Simulation summary

formula  symmetry  measured  theory  result
YScIn2O6  P-3m1  -  MACE-MPA-0 (machine-learned potential)  elastic constant C44 66.13 GPa; ν_H 0.338; v_L (polycrystal) 6.417 km s⁻¹; polycrystalline shear wave velocity 3.173 km s⁻¹; Debye temperature from elastic wave velocities 440.1 K
Sn3C2Ge  No. 156  -  PET-OMat-S (machine-learned potential)  elastic constant C44 35.13 GPa; ν_H 0.300; Vickers hardness H_V from an empirical formula 5.167 GPa; v_L (polycrystal) 4.402 km s⁻¹; polycrystalline shear wave velocity 2.354 km s⁻¹; Debye temperature from elastic wave velocities 287.0 K
Ni2In2Bi  No. 156  -  PET-OMat-S (machine-learned potential)  elastic constant C44 4.76 GPa; ν_H 0.431; v_L (polycrystal) 3.029 km s⁻¹; polycrystalline shear wave velocity 1.057 km s⁻¹; Debye temperature from elastic wave velocities 131.9 K
CaB2PtO6  No. 148  -  PET-OMat-S (machine-learned potential)  elastic constant C44 39.81 GPa; ν_H 0.324; v_L (polycrystal) 5.868 km s⁻¹; polycrystalline shear wave velocity 2.992 km s⁻¹; Debye temperature from elastic wave velocities 449.2 K
In4PbSi  R3m  -  MACE-MPA-0 (machine-learned potential)  elastic constant C44 14.42 GPa; ν_H 0.428; v_L (polycrystal) 2.359 km s⁻¹; polycrystalline shear wave velocity 0.838 km s⁻¹; Debye temperature from elastic wave velocities 93.08 K
hexagonal-diamond Ge  -  -  GGA-PBEsol  elastic constant C44 38.53 GPa
Ga2NP  No. 156  -  PET-MAD-S 1.6 (machine-learned potential)  elastic constant C44 53.51 GPa
Ge7C  R3  -  SevenNet-l3i5 (machine-learned potential)  elastic constant C44 17.16 GPa
In2PAs  No. 156  -  SevenNet-0 (machine-learned potential)  elastic constant C44 20.10 GPa; ν_H 0.306; Vickers hardness H_V from an empirical formula 3.366 GPa; v_L (polycrystal) 3.994 km s⁻¹; polycrystalline shear wave velocity 2.112 km s⁻¹; Debye temperature from elastic wave velocities 231.8 K
AgInSb2  No. 187  -  MACE-MPA-0 (machine-learned potential)  elastic constant C44 12.95 GPa; ν_H 0.422; v_L (polycrystal) 2.971 km s⁻¹; polycrystalline shear wave velocity 1.091 km s⁻¹; Debye temperature from elastic wave velocities 122.6 K
Ag  -  C44 = 46.1 GPa (A1, single crystal, 298 K, adiabatic), Poisson's ratio = 0.354 (from Voigt-averaged single-crystal constants), longitudinal speed of sound = 3.65 km/s (polycrystal, 295 K), transverse speed of sound = 1600 m/s, Debye temperature = 212 K  GGA-PBEsol  elastic constant C44 53.90 GPa; ν_H 0.364; v_L (polycrystal) 3.932 km s⁻¹; polycrystalline shear wave velocity 1.816 km s⁻¹; Debye temperature from elastic wave velocities 238.3 K
TiNb5N6  No. 187  -  PET-MAD-S 1.6 (machine-learned potential)  elastic constant C44 169.4 GPa
Ca2ZnH6  No. 139  -  PET-OMAD-S (machine-learned potential)  elastic constant C44 38.38 GPa; ν_H 0.221; v_L (polycrystal) 5.812 km s⁻¹; polycrystalline shear wave velocity 3.477 km s⁻¹; Debye temperature from elastic wave velocities 538.6 K
CdZn4O5  I-4m2  -  PET-OMat-S (machine-learned potential)  elastic constant C44 49.29 GPa; ν_H 0.366; v_L (polycrystal) 5.408 km s⁻¹; polycrystalline shear wave velocity 2.489 km s⁻¹; Debye temperature from elastic wave velocities 353.2 K
NiO  No. 166  ordered moment = 2 μB (rhombohedral, for Ni, neutron diffraction), Poisson's ratio = 0.278 (trigonal, single crystal, 296 K, Hill average from single-crystal constants, ultrasonic pulse), longitudinal speed of sound = 6.58 km/s (trigonal, single crystal, 296 K, Hill average from single-crystal constants, ultrasonic pulse), transverse speed of sound = 3.651 km/s (trigonal, single crystal, 296 K, Hill average from single-crystal constants, ultrasonic pulse), Debye temperature = 571.8 K (trigonal, single crystal, 300 K, from elastic constants, ultrasonic pulse)  GGA-PBEsol  elastic constant C44 104.5 GPa; maximum site-projected spin moment 1.264 μB; ν_H 0.345; v_L (polycrystal) 6.788 km s⁻¹; polycrystalline shear wave velocity 3.301 km s⁻¹; Debye temperature from elastic wave velocities 536.0 K
TiNbAl6  No. 123  -  PET-OMat-S (machine-learned potential)  elastic constant C44 90.03 GPa; ν_H 0.191; v_L (polycrystal) 7.583 km s⁻¹; polycrystalline shear wave velocity 4.688 km s⁻¹; Debye temperature from elastic wave velocities 611.9 K